First-principles data

Crystal & Space group & System & Theory & Remark & Result & lab value \\
\hline
triclinic La6Ge2AsTe3 & P-1 & neutral vacant lanthanum site (VLa) (next to 2 As, 1 Ge and 3 Te), 36-atom host supercell & hybrid DFT (HSE06) & doubtful: the average over energy may be far from the value at the Fermi level itself, and can even change the other way & DOS near EF (about ±0.4 eV) 0.179 states/eV per atom & - \\
triclinic Ag3CsBr6 & P1 & - & DFT (r2SCAN) & doubtful: the k-points may have missed a band edge, or a crossing of bands & calculated energy gap between occupied and unoccupied states 0.034 eV & - \\
cubic Al2ScLa & Fm-3m & manganese at the scandium position (MnSc), 1-in-8 replacement & r²SCAN+rVV10 & - & DOS near EF (about ±0.4 eV) 0.453 states/eV per atom; spin polarization around the Fermi energy 3.12 %; total spin moment per cell 4.596 Bohr magnetons; largest atomic spin magnetic moment 4.410 Bohr magnetons & - \\
rhombohedral AgPt2B & R3m & - & HISS & - & DOS near EF (about ±0.2 eV) 0.172 states/eV per atom; Fermi velocity averaged over the Fermi surface 9.068 10⁵ m/s & - \\
tetragonal Sn3Y2Sb & I4_1/amd & germanium at the tin position (GeSn) (12-fold site), 1-in-12 replacement & DFT (PBEsol) & - & DOS near EF (about ±0.4 eV) 0.373 states/eV per atom & - \\
cubic Co7Ti4Ge6 & Im-3m & - & WC & - & DOS near EF (about ±0.4 eV) 0.762 states/eV per atom & - \\
tetragonal ZrSc2YSb2(100) surface & I4mm & t_film = 4.2 Å & DFT (r2SCAN) & - & E_surf 1.25 J/m² & - \\
tetragonal Rh5Y4Sr(110) surface & P4/mmm & t_film = 9.6 Å & BLYP & doubtful & DOS near EF (about ±0.2 eV) 0.642 states/eV per atom & - \\
trigonal ordered Ba0.5Sr0.5Ga2O4 & P-31m & - & DD-RSH-CAM+SOC & - & calculated largest Eg near the Fermi energy 6.524 eV; calculated energy gap between occupied and unoccupied states 6.524 eV & - \\
ordered SnS1.5Te0.5 & - & 2D sheet & DFT (r2SCAN) & - & conduction band minimum below the vacuum level 5.32 eV & - \\
tetragonal yttrium tantalate & I4_1md & - & DFT (PBEsol) & - & bulk modulus B0 190 GPa & - \\
trigonal Cu2SrSe2(11-20) surface & P-3m1 & t_film = 8.2 Å & WC & - & conduction band minimum below the vacuum level 2.94 eV & - \\
hexagonal FeZrSb(10-10) surface & P6_3mc & t_film = 11.2 Å & r²SCAN+rVV10 & - & E_surf 1.59 J/m² & - \\
tetragonal PdTa & P4/nmm & bismuth at the tantalum position (BiTa), 1-in-16 replacement & MVS & - & DOS near EF (about ±0.4 eV) 0.480 states/eV per atom & - \\
HfVO4 & C2/m & (100) surface, 18.1 Å film & hybrid DFT (HSE06) & - & conduction band minimum below the vacuum level 3.47 eV & - \\
CdB2GeO6 & R-3 & Bi substituting for Cd, 1 in 4 & hybrid DFT (HSE06) & doubtful: the k-mesh, or the interpolation on it, may be too coarse & calculated largest Eg near the Fermi energy 4.957 eV & - \\
hexagonal InMo3S3(0001) surface & P6_3/m & t_film = 6.6 Å & r²SCAN+SOC & - & E_vac − EF 4.54 eV & - \\
ThCr2Si2-type Co2SrSi2 & - & - & DFT (r2SCAN) & - & a-axis length 3.904 Å; lattice constant c 10.86 Å; density 5.252 g/cm³; average distance from each atom to its closest neighbor 2.432 Å; shortest interatomic distance d_min 2.241 Å & a = 3.974 Å (powder X-ray diffraction) \\
Ge2SSe & Pmc21 & sheet, 3 layers & HSE06@PBE & - & calculated min. direct gap 1.618 eV & bulk Ge2SSe (alloy, Pnma): smallest direct gap 1.38 eV (polarised absorption and photoreflectance) \\
tetragonal InTlCu2S4 & I-4 & tin at the thallium position (SnTl), 1-in-4 replacement & MS-B86bl & doubtful & total spin moment per cell 0.465 Bohr magnetons; largest atomic spin magnetic moment 0.079 Bohr magnetons & - \\
cubic FeRu2Ta(110) surface & Fm-3m & t_film = 6.5 Å & DFT (PBEsol) & - & magnetization M 0.90 μ_B/atom & - \\
trigonal Ga4Co2Hf3 & P3 & neutral vacant cobalt site (VCo) (next to 6 Ga and 3 Hf), 27-atom host supercell & DFT (r2SCAN) & - & DOS near EF (about ±0.4 eV) 0.444 states/eV per atom & - \\
orthorhombic BiSc2Y2Te3 & Cmmm & - & HSEsol+SOC & - & DOS near EF (about ±0.4 eV) 0.487 states/eV per atom; alloy formation enthalpy from the Cmmm parent compounds Sc4BiTe3 and Y4BiTe3 26.20 meV atom⁻¹ & - \\
monoclinic pentavanadium octasulfide & C2/m & - & HISS & - & largest atomic spin magnetic moment 1.946 Bohr magnetons & ordered moment 1.5 μB (for V, neutron diffraction) \\
Sb2Se & P-3m1 & neutral Se vacancy (6-fold site), 36-atom cell & rVV10 & - & calculated energy gap between occupied and unoccupied states 0.000 eV & - \\
tetragonal Mo2V & I4/mmm & - & hybrid DFT (HSE06) & doubtful: it includes the strain energy of another functional's geometry & formation energy from the elements -0.14 eV atom⁻¹ & - \\
NbSn2S6 & - & neutral S-on-Sn antisite in a sheet, 27-atom cell, from the pure elements & DFT (LDA) & doubtful: it includes the strain energy of another functional's geometry & defect formation enthalpy ΔHf 2.28 eV & - \\
Cr3Si-type triniobium aluminide & - & ruthenium at the niobium position (RuNb), 1-in-24 replacement & hybrid DFT (HSE06) & doubtful: it includes the strain energy of another functional's geometry & substitution energy E_sub -1.10 eV & - \\
monoclinic Ta3Zr2Ge4(010) surface & P2_1/c & t_film = 10.4 Å & hybrid DFT (HSE06) & - & calculated band gap Eg 0.00 eV & - \\
tetragonal Cu2AgI4 & I-4 & neutral vacant copper site (VCu) (site 2 of 2), 35-atom host supercell & BLYP & - & DOS near EF (about ±0.4 eV) 0.865 states/eV per atom & - \\
tetragonal Mo5Si3 & I4/mcm & Ge substituting for Si (next to 8 Mo and 2 Si), 1 in 18 & DFT (PBEsol) & - & DOS near EF (about ±0.4 eV) 0.648 states/eV per atom & - \\
monoclinic ordered SrZnIn0.5Ga2.5 & C2 & - & PET-OMat-S (machine-learned potential) & - & cell volume per atom 22.3 Å³/atom & - \\